DFT results

Ta2S5 (I4/mmm); PET-OMAD-S (machine-learned potential) (remark: without LO-TO splitting); highest-frequency Γ mode without LO–TO splitting 528 cm-1
ordered Si0.5Ge0.5O2 (F-43m, #216); r2SCAN meta-GGA (remark: without LO-TO splitting); highest-frequency Γ mode without LO–TO splitting 1170 cm-1
TaS2 (R-3m); PBE+D3(BJ) (remark: without LO-TO splitting); highest-frequency Γ mode without LO–TO splitting 379 cm-1; vs experiment: TaS2 (2H, P63/mmc): highest zone-centre phonon = 404 cm⁻¹ (single crystal, 300 K, Raman spectroscopy)
SrHgPBr (Pmm2, #25), +1% uniaxial strain along [001]; DFT (PBE) (remark: without LO-TO splitting); highest-frequency Γ mode without LO–TO splitting 332 cm-1
Ga3AlP2Sb2 (Amm2); PET-MAD-S 1.6 (machine-learned potential) (remark: without LO-TO splitting); highest-frequency Γ mode without LO–TO splitting 383 cm-1
NbO (Pm-3m, #221), +2% biaxial strain in the (001) plane, other dimensions held; DFT (PBEsol) (remark: without LO-TO splitting); highest-frequency Γ mode without LO–TO splitting 492 cm-1
NbSe2, sheet, +2.4% biaxial strain in its plane; DFT (PBEsol) (remark: without LO-TO splitting); highest-frequency Γ mode without LO–TO splitting 277 cm-1
GeSi5 (P31m, #157), on the lattice of SnSi5; DFT (PBE) (remark: without LO-TO splitting); highest-frequency Γ mode without LO–TO splitting 450 cm-1
WZrSSe3 (P3m1, #156); GFN1-xTB (tight binding) (remark: doubtful: it relaxed to a cell whose proportions differ from the given one's by over 8%; without LO-TO splitting); highest-frequency Γ mode without LO–TO splitting 370 cm-1
Cd3ZnS3Se (R3m), +1.6% biaxial strain in the (10-10) plane; DFT (PBEsol) (remark: without LO-TO splitting); highest-frequency Γ mode without LO–TO splitting 282 cm-1
Zn4SeSTe2 (P2/m); MACE-MPA-0 (machine-learned potential) (remark: without LO-TO splitting); highest-frequency Γ mode without LO–TO splitting 184 cm-1
Ag6STeCl2 (C2, #5); PET-MAD-S 1.6 (machine-learned potential) (remark: doubtful: it relaxed to a cell whose proportions differ from the given one's by over 8%; without LO-TO splitting); highest-frequency Γ mode without LO–TO splitting 293 cm-1